Calculated properties

compound	symmetry	case	method	remark	result	measured
tetragonal SiC	P4₂/mnm	under biaxial strain of +1.6% in the (001) plane, other dimensions fixed	DFT (PBEsol)	-	E_strain 7.965 meV atom⁻¹; direction-averaged in-plane stress σ_ip (positive for tension) 7.490 GPa	-
tetragonal GaAl₂P₂Sb	I4̄m2	P = 4 GPa	PBEsol on HSE06 bands with spin–orbit coupling	-	one-third of the trace of the electron mobility tensor at 300 K 505.2 cm² V⁻¹ s⁻¹; μ_e in the basal plane at 300 K 683.2 cm² V⁻¹ s⁻¹; electron mobility μ_e in the c direction at 300 K 149.4 cm² V⁻¹ s⁻¹; μ_h (300 K, directional average) 724.3 cm² V⁻¹ s⁻¹; in-plane (ab) hole mobility at 300 K 870.5 cm² V⁻¹ s⁻¹; hole mobility parallel to c at T = 300 K 432.0 cm² V⁻¹ s⁻¹	-
Ti2AuC	R-3m	-	WC	-	density of states within about 0.2 eV of the Fermi energy 0.895 states/eV per atom; Fermi velocity averaged over the Fermi surface 2.259 10⁵ m/s	-
orthorhombic TiRuAl₄	Cmmm	-	r2SCAN+SOC	-	density of states within about 0.2 eV of the Fermi energy 0.356 states/eV per atom	-
tetragonal PtCd₂In	P4/mmm	-	MACE-MPA-0 (machine-learned potential)	-	stiffness matrix element C44 8.31 GPa; Poisson's ratio (Voigt–Reuss–Hill average) 0.434; longitudinal wave velocity of the polycrystalline aggregate 3.026 km s⁻¹; aggregate shear-wave velocity V_S 1.036 km s⁻¹; Debye temperature from elastic constants 129.8 K	-
tetragonal InAuCu₂Sn₈	I4/mmm	-	DFT (PBEsol)	without LO-TO splitting	ω_max(Γ) 153 cm-1	-
PdGeSe4	P2/m	-	HSE06 hybrid DFT	doubtful: it includes the strain energy of another functional's geometry	ΔH_f -0.26 eV atom⁻¹	-
trigonal GaB₂As₃	P3m1	-	r2SCAN meta-GGA	-	min. optical phonon freq. at Γ (imag. as negative) 78.60 cm-1	-
orthorhombic MoPt₂	Immm	ε_[100] = -1%, uniaxial	MEAM (force field)	without LO-TO splitting	ω_max(Γ) 205 cm-1	-
MnRu2Sn	Fm-3m	-	DFT-LDA	not the ground state	V/N 14.2 A^3/atom	-
monoclinic In₃GaN₂As₂	Cm	under biaxial strain of +1% in the (010) plane, other dimensions fixed	r2SCAN meta-GGA	-	min. optical phonon freq. at Γ (imag. as negative) 50.83 cm-1	-
tetragonal ZrWCoSi₂	I4̄m2	+1.5% isotropic strain within the (110) plane	PBEsol+DMFT	-	largest lasting magnetic moment of any d shell in the paramagnetic regime 0.664 μ_B; maximum instantaneous local moment of a d shell 1.537 μ_B; mass enhancement factor 1.566	-
monoclinic Ir₅RhSi₄	C2/m	+3.6% isotropic strain within the (001) plane	DFT (PBEsol)	without LO-TO splitting	ω_max(Γ) 440 cm-1	-
half-Heusler TiPtGe	-	ε_[111] = +2%, uniaxial	r2SCAN meta-GGA	-	lattice parameter a 5.969 Å; theoretical density 9.863 g/cc; mean distance to the closest neighbouring atom 2.576 Å; minimum first-shell distance around Ge 2.577 Å; distance from Ge to its farthest first-shell neighbor 2.607 Å; average lateral strain -0.537 %	unstrained TiPtGe (F-43m): a = 5.935 Å (powder, diffraction)
hexagonal BaPd₅	P6/mmm	-	DFT (PBEsol)	-	B_0 123 GPa	-
orthorhombic SrPdPt₂O₆	Cmmm	+3% isotropic strain within the (100) plane	r2SCAN meta-GGA	-	density of states within about 0.2 eV of the Fermi energy 0.174 states/eV per atom; E_strain 21.11 meV atom⁻¹; direction-averaged in-plane stress σ_ip (positive for tension) 8.606 GPa	-
orthorhombic NbTaV	Imma	-	DFT (PBEsol)	-	V/N 16.6 A^3/atom	-
tetragonal BaMg₃La₂	P4/mmm	-	r2SCAN meta-GGA	-	density of states within about 0.4 eV of the Fermi energy 0.954 states/eV per atom	-
Cd2Zn3S2Se3	R3m	-	HSE06 hybrid DFT	-	V/N 24.1 A^3/atom	-
monoclinic ordered Ge₀.₅Si₁.₅C₃	Cm	P = 15 GPa	r2SCAN meta-GGA	-	distance from Si to its farthest first-shell neighbor 1.906 Å; volume change -6.025 %	-
monoclinic Sr₃Al₂As₃P	C2	-	DFT (PBEsol)	without LO-TO splitting	ω_max(Γ) 387 cm-1	-
rhombohedral CrB₂	R3̄m	-	HSE06 hybrid DFT	-	ΔH_f -0.08 eV atom⁻¹	CrB2 (P6/mmm): formation enthalpy -130 kJ/mol, or -0.449 eV/atom (298 K)
trigonal SnW₄S₃Se₇	P3m1	same cell size and shape as SnPt₄S₃Se₇	r2SCAN meta-GGA	-	theoretical bandgap 0.00 eV	-
rhombohedral In₂Ga₂S₃Se	R3m	+2% isotropic strain within the (0001) plane	rVV10	-	min. optical phonon freq. at Γ (imag. as negative) 21.03 cm-1	-